orthorhombic AgInSe₂; PET-OMat-S+D3(BJ) (machine-learned potential); volume: 27.8 Å³ per atom [measured: AgInSe2 (I-42d): volume = 27.00 Å³/atom (diffraction)]
monoclinic CoAg₃Cu₂ (C2/m, No. 12); DFT-HSE06; computed band gap: 0.00 eV
trigonal Ti₂S₃ (P3̄1c, No. 163), v_{Ti}× (site 2 of 3), cell size N_atoms = 40; DFT-PBEsol; mean outward shift of the defect site's first shell of neighbours: -0.008 Å; largest shift of a host atom: 0.065 Å
rhombohedral Cd₂HfSnO₆ (R3, No. 146), In_{Sn}, site fraction 1/4; r2SCAN+rVV10 (remark: doubtful: it includes the strain energy of another functional's geometry); substitution energy: 2.60 eV
Lu2C3N6 (R32), As substituting for N, 1 in 18; MACE-MPA-0 (machine-learned potential); substitution energy: 2.69 eV
tetragonal MnAuAg (I4mm, No. 107), (100) surface, 8.3 Å thick layer; DFT-r2SCAN; density of states within about 0.2 eV of the Fermi level: 0.421 states/eV per atom; spin polarisation near the Fermi level: -34.63 %; largest spin moment on one atom: 4.333 μB
Fe5B2Ga (I4/mcm); DFT-r2SCAN; net magnetic moment: 1.47 μB per atom
tetragonal KNbO₃ (P4mm, No. 99), Ca_{K}, site fraction 1/8; MACE-MPA-0 (machine-learned potential); substitution energy: -2.41 eV
monoclinic NaScAs₂O₇ (C2, No. 5), v_{O}× (site 2 of 4), 33-atom supercell, elemental reference states; DFT-HSE06; formation energy: 2.47 eV
monoclinic In₂AlGa₂P₄As (Cm, No. 8); LMBJ; mean electron effective mass: 0.16 electron masses
monoclinic In₅AsSb₄ (Cm, No. 8), v_{Sb}× (site 2 of 4), cell size N_atoms = 30; DFT (LDA); computed gap between filled and empty levels: 0.000 eV
tetragonal Rh₃In (I4/mmm, No. 139), (100) surface, 5.9 Å thick layer; HISS (remark: doubtful: it includes the strain energy of another functional's geometry); surface energy: 2.18 J/m²
orthorhombic ScIn₂S₄ (Imma, No. 74); DFT-HSE06; density of states within about 0.4 eV of the Fermi level: 0.350 states/eV per atom
rhombohedral Co₄Pd (R3̄m, No. 166), (112̄0) surface, 7.6 Å thick layer; MEAM (force field); surface energy: 2.07 J/m²
monoclinic Zr₃CoBi (P2₁/m, No. 11); MACE-MPA-0 (machine-learned potential) (remark: without LO-TO splitting); highest zone-center phonon frequency: 206 cm⁻¹
monoclinic YNb₂O₆ (C2/m, No. 12), (010) surface, 5.7 Å thick layer; SevenNet-0 (machine-learned potential); surface energy: 0.63 J/m²
Sc6As5Se (C2/m); SOGGA; density of states within about 0.4 eV of the Fermi level: 0.204 states/eV per atom
rhombohedral BaIrIn₂ (R3m, No. 160), Zn_{In} (site 2 of 2), site fraction 1/16; r2SCAN+D3(BJ)-ATM; density of states within about 0.4 eV of the Fermi level: 0.531 states/eV per atom
ZrFe4Al8 (I4/mmm), neutral Zr-on-Fe antisite, 26-atom cell, from the pure elements; DFT-HSE06 (remark: doubtful: it includes the strain energy of another functional's geometry); formation energy: 2.87 eV
cubic HfPdZn₂ (F4̄3m, No. 216); DFT (LDA); density of states within about 0.2 eV of the Fermi level: 0.415 states/eV per atom; mean Fermi velocity: 4.801 10⁵ m/s
triclinic Nb₄Ru₅Ir (P1̄, No. 2), (100) surface, 8.9 Å thick layer; WC; density of states within about 0.2 eV of the Fermi level: 0.748 states/eV per atom
tetragonal CsTcO₄, (001) surface, 13.9 Å thick layer; DFT-r2SCAN; electron affinity: 3.65 eV
orthorhombic SrO₂ (Cmcm, No. 63), (100) surface, 12.9 Å thick layer; DFT-HSE06; mean distance to the nearest neighbour: 1.806 Å; distance between the film's outermost nuclei: 11.56 Å; shortest distance between two atoms: 1.472 Å
orthorhombic Ag₂SiS₃ (Cmc2₁, No. 36); DFT-PBEsol; formation energy: -0.38 eV per atom
2H-WS2 (P63/mmc); rev-vdW-DF2; volume: 18.0 Å³ per atom [measured: volume = 17.68 Å³/atom (diffraction)]
hexagonal Y₂AuCuSi₂ (P6̄m2, No. 187), (112̄0) surface, 8.3 Å thick layer; DFT-r2SCAN; work function: 3.85 eV
rhombohedral NiO (R3̄m, No. 166); mBEEF; largest spin moment on one atom: 1.552 μB [measured: ordered moment = 1.8 μB (NaCl type, rhombohedrally distorted, for Ni)]
orthorhombic La₂PdCu₃Al₄ (C222, No. 21), Ag_{Cu} (4-fold site), site fraction 1/9; DFT-r2SCAN; density of states within about 0.4 eV of the Fermi level: 0.602 states/eV per atom
cubic ZrRuNiIn (F4̄3m, No. 216), (110) surface, 4.5 Å thick layer; DFT-HSE06; work function: 4.03 eV
orthorhombic RbKC₂ (Pnma, No. 62), (010) surface, 11.4 Å thick layer; DFT-HSE06; electron affinity: 0.67 eV
cubic V₃SbRh₁₂ (Im3̄m, No. 229); OFR2; density of states within about 0.4 eV of the Fermi level: 0.762 states/eV per atom
antiperovskite InCo₃N; DFT-HSE06; computed band gap: 0.00 eV